formula  space group  case  method  remark  result  experiment
monoclinic Pb7SSe5Te  Cm  -  r²SCAN  -  calculated max. energy gap near EF 0.674 eV; calculated ε(lowest unoccupied) − ε(highest occupied) 0.674 eV  -
cubic Mg6SiO8  Fm-3m  neutral Mg vacancy defect, 60-atom supercell  DD-RSH-CAM  -  calculated max. energy gap near EF 5.585 eV; calculated ε(lowest unoccupied) − ε(highest occupied) 2.423 eV; net spin magnetic moment per cell 2 μB; maximum local spin moment 0.443 μB  -
monoclinic Bi2Fe4SO8  Pm  middle pair  HSE  not the ground state  calculated max. energy gap near EF 2.101 eV; calculated ε(lowest unoccupied) − ε(highest occupied) 2.101 eV; net spin magnetic moment per cell 40 μB; maximum local spin moment 4.246 μB  -
triclinic HPb2PF10  P-1  O substituting for F (site 3 of 5), doped with 5% oxygen  DD-RSH-CAM  doubtful  calculated max. energy gap near EF 6.583 eV  -
hexagonal lithium antimonide  -  neutral Li vacancy defect (11-fold site), biaxially strained by +2.4% in the (0001) plane, cell of 24 atoms  SCAN  -  calculated max. energy gap near EF 1.059 eV; calculated ε(lowest unoccupied) − ε(highest occupied) 0.000 eV  undoped Li3Sb (α, Na3As type, P63/mmc): band gap 1.0 eV (thermal gap, approximate)
tetragonal Ca4BiTe2I  I4/mmm  neutral H interstitial, 32-atom supercell  HSE  doubtful  calculated max. energy gap near EF 1.150 eV  -
monoclinic In4Ga3BP8  P2  neutral O interstitial, 32-atom supercell  DD-r2SCANH  -  calculated max. energy gap near EF 1.736 eV; calculated ε(lowest unoccupied) − ε(highest occupied) 1.736 eV  -
rhombohedral Cd6HgS4Se3  R3m  -  HSE  -  calculated max. energy gap near EF 1.334 eV; calculated ε(lowest unoccupied) − ε(highest occupied) 1.334 eV  -
orthorhombic Rb2Cu2STe  Amm2  -  RS-DDH  -  calculated max. energy gap near EF 3.223 eV; calculated ε(lowest unoccupied) − ε(highest occupied) 3.223 eV  -
monoclinic LaBS3  C2/m  -  HSE  -  calculated max. energy gap near EF 2.881 eV; calculated ε(lowest unoccupied) − ε(highest occupied) 2.881 eV  LaBS3 (Pna21): band gap 3.18 eV
orthorhombic SiGe  Pmmn  Bi substituting for Si, on 1 of 16 sublattice sites  HSE  -  calculated max. energy gap near EF 0.507 eV; calculated ε(lowest unoccupied) − ε(highest occupied) 0.000 eV  Si0.5Ge0.5 (alloy, amorphous): optical gap 1.43 eV (film, hydrogenated a-Si,Ge:H, about 50 at.% Ge, magnetron sputtered, Tauc plot)
monoclinic Na4MgSi2Se6  C2  In substituting for Si, on 1 of 4 sublattice sites  HISS  -  calculated max. energy gap near EF 2.400 eV; calculated ε(lowest unoccupied) − ε(highest occupied) 1.161 eV; net spin magnetic moment per cell 1 μB; maximum local spin moment 0.131 μB  undoped Na4MgSi2Se6 (monoclinic, C2): band gap 2.85 eV
Ga2Al2B3P7  Cm  neutral Ga-on-Al antisite (site 1 of 2), 42-atom cell  GGA-PBEsol  -  calculated max. energy gap near EF 0.335 eV; calculated ε(lowest unoccupied) − ε(highest occupied) 0.335 eV  -
tetragonal Rb2NaLiTe2  P-4m2  neutral Te vacancy defect, 24-atom supercell  GW (G₀W₀@PBE)  -  calculated max. energy gap near EF 1.434 eV; calculated ε(lowest unoccupied) − ε(highest occupied) 1.382 eV  -
SnSSe  R3m  neutral S vacancy (site 2 of 2), 24-atom cell  SCAN+rVV10  -  calculated max. energy gap near EF 0.548 eV; calculated ε(lowest unoccupied) − ε(highest occupied) 0.548 eV  SnSSe (alloy, P-3m1): band gap 1.59 eV (nanostructure, diffuse reflectance)
rhombohedral PbSnS2  R3m  Br substituting for S (6-fold site), on 1 of 14 sublattice sites  r2SCAN+rVV10  -  calculated max. energy gap near EF 0.330 eV; calculated ε(lowest unoccupied) − ε(highest occupied) 0.000 eV  undoped PbSnS2 (Pnma): optical gap 1.05 eV